Computed values

DFT-LDA predicts that hexagonal GeIr (space group P63/mmc) has a bulk modulus of 221 GPa. DFT (r2SCAN) gives tetragonal AlCuNb2 (space group I4/mmm) a volume of 16 Å³/atom. RPA@r2SCAN predicts that tetragonal Ge2SiSn (space group P-4m2) has an energy of mixing from SiGe and SnGe in the F-43m structure of 45.70 meV/atom. hybrid DFT (HSE06) predicts that tetragonal Al2BaNiZn (space group I4mm) has a density of states within about 0.2 eV of the Fermi level of 0.563 states/eV per atom, a shear modulus (Hill average) of 17.61 GPa, a Young's modulus (Hill average) of 45.88 GPa, an elastic constant C11 of 74.13 GPa, an elastic constant C12 of 27.17 GPa and an elastic constant C13 of 28.57 GPa. PET-OMat-S (machine-learned potential) gives tetragonal AgH3Na (space group I4/mmm) a shear modulus (Hill average) of 28.82 GPa, a Young's modulus (Hill average) of 74.15 GPa, an elastic constant C11 of 94.44 GPa, an elastic constant C12 of 42.19 GPa, an elastic constant C13 of 36.08 GPa and an elastic constant C33 of 102.9 GPa. PET-OMat-S (machine-learned potential) gives orthorhombic Ag2CaGa4Y (space group Amm2) a volume of 20 Å³/atom. DFT (PBEsol) gives rhombohedral In2NSc2 (space group R-3m) a resistivity times mean free path, ρλ (in the basal plane) of 9.154 10⁻¹⁶ Ω m², a resistivity times mean free path, ρλ (along c) of 39.14 10⁻¹⁶ Ω m² and a Poisson's ratio (Hill average) of 0.377. hybrid DFT (HSE06) gives rhombohedral LiNbO6Sc2 (space group R3) (+3% biaxial strain in the (0001) plane) a lattice constant a of 5.429 Å, a lattice constant c of 14.17 Å, a density of 3.934 g/cm³, a mean distance to the nearest neighbour of 2.014 Å, a shortest distance from O to its first shell of neighbours of 1.915 Å and a longest distance from O to its first shell of neighbours of 2.243 Å. WC gives tetragonal AlSc2Zr (space group P4/mmm) a density of states within about 0.2 eV of the Fermi level of 0.930 states/eV per atom and a mean Fermi velocity of 2.847 10⁵ m/s. DFT (PBEsol) gives orthorhombic MgO4Sr3 (space group Cmmm) a mean electronic relative permittivity of 3.911 and a long-wavelength refractive index (mean over directions) of 1.978. hybrid DFT (HSE06) predicts that monoclinic Al4As4GaInP2 (space group Cm) has a formation energy of -0.6 eV/atom. DFT (r2SCAN) gives FeIr2Al3 (space group P4/mmm) a density of states within about 0.2 eV of the Fermi level of 0.323 states/eV per atom and a largest spin moment on one atom of 0.119 μB. hybrid DFT (HSE06) predicts that tetragonal HfPd6Zn (space group P4/mmm) (+1.5% biaxial strain in the (001) plane) has a calculated band gap of 0.0 eV. DFT-LDA predicts that rhombohedral CaNi4O8 (space group R-3m) (-1% uniaxial strain along [0001]) has a calculated band gap of 0.0 eV. r2SCAN+rVV10 predicts that gamma-CsPbI3 (space group Pnma) has a calculated smallest direct gap of 2.869 eV. hybrid DFT (HSE06) predicts that LaCoGe3 (space group I4mm) has a density of states within about 0.2 eV of the Fermi level of 0.272 states/eV per atom. DFT-LDA predicts that tetragonal Co2HfSi2 (space group I4/mmm) (at 4 GPa) has a volume of 12 Å³/atom. DFT (PBEsol) predicts that orthorhombic AgCs4Cu3 (space group Pmm2) has an elastic Debye temperature of 104.1 K. PET-MAD-S 1.6 (machine-learned potential) predicts that monoclinic AsSbSiZn (space group Cc) has a lowest optical phonon at the zone centre (negative if imaginary) of 69.80 cm⁻¹. DFT (r2SCAN) gives orthorhombic ClI2Rb3 (space group Immm) a volume of 46 Å³/atom. LDA+SOC gives MnCoNiAl (space group F-43m) a density of states within about 0.2 eV of the Fermi level of 0.703 states/eV per atom, a largest spin moment on one atom of 2.977 μB and a largest orbital moment on one atom, in size of 0.039 μB. SevenNet-0 (machine-learned potential) gives tetragonal Ni2Si2Ti (space group I4/mmm) (at 10 GPa) a lowest optical phonon at the zone centre (negative if imaginary) of 124.8 cm⁻¹. DFT (PBEsol) predicts that BeTe (space group F-43m) (-1.5% uniaxial strain along [110]) (remark: without LO-TO splitting) has a highest zone-center phonon of 482 cm-1. Measurements on BeTe (F-43m) find a highest zone-centre phonon of 461 cm⁻¹ (film, Raman scattering). hybrid DFT (HSE06) gives tetragonal AlCuSe4Si (space group I-4) a formation energy of -0.7 eV/atom. EAM (force field) gives trigonal Al2PdPt3Zr2 (space group P3m1) (remark: doubtful: it relaxed to a cell whose proportions differ from the given one's by over 8%; without LO-TO splitting) a highest zone-center phonon of 257 cm-1. DFT (PBEsol) predicts that LaCuN (space group P42/mmc) has a density of states within about 0.2 eV of the Fermi level of 0.681 states/eV per atom, a shear modulus (Hill average) of 50.35 GPa, a Young's modulus (Hill average) of 132.4 GPa, an elastic constant C11 of 209.9 GPa, an elastic constant C12 of 77.33 GPa and an elastic constant C13 of 87.24 GPa. DFT (PBEsol) gives rhombohedral Ga4InP5 (space group R3m) (-1% uniaxial strain along [0001]) a calculated band gap of 1.1 eV. BEEF-vdW predicts that trigonal Br6Cu2Th (space group P-31m) has a calculated band gap of 2.0 eV. DFT (PBEsol) predicts that Fr2AsCl5 (space group I4mm) (+0.75% biaxial strain in the (001) plane) has a lowest optical phonon at the zone centre (negative if imaginary) of 28.15 cm⁻¹, a mean electronic relative permittivity of 2.982, a long-wavelength refractive index (mean over directions) of 1.727 and a birefringence (extraordinary less ordinary index) of -0.126. hybrid DFT (HSE06) gives orthorhombic CaIr2Rh2Y (space group Imm2) a density of states within about 0.4 eV of the Fermi level of 0.495 states/eV per atom, a highest zone-centre vibration of the computed cell of 243.7 cm⁻¹ and an energy of mixing from CaYIr4 and CaYRh4 in the F-43m structure of -15.43 meV/atom. HISS gives In4Ga3N7 (space group R3m) a calculated smallest direct gap of 1.745 eV. HLE17 predicts that tetragonal hafnium(IV) oxide has a calculated band gap of 4.9 eV. Experiment gives HfO2 (amorphous) a band gap of 5.7 eV (electron energy loss spectroscopy).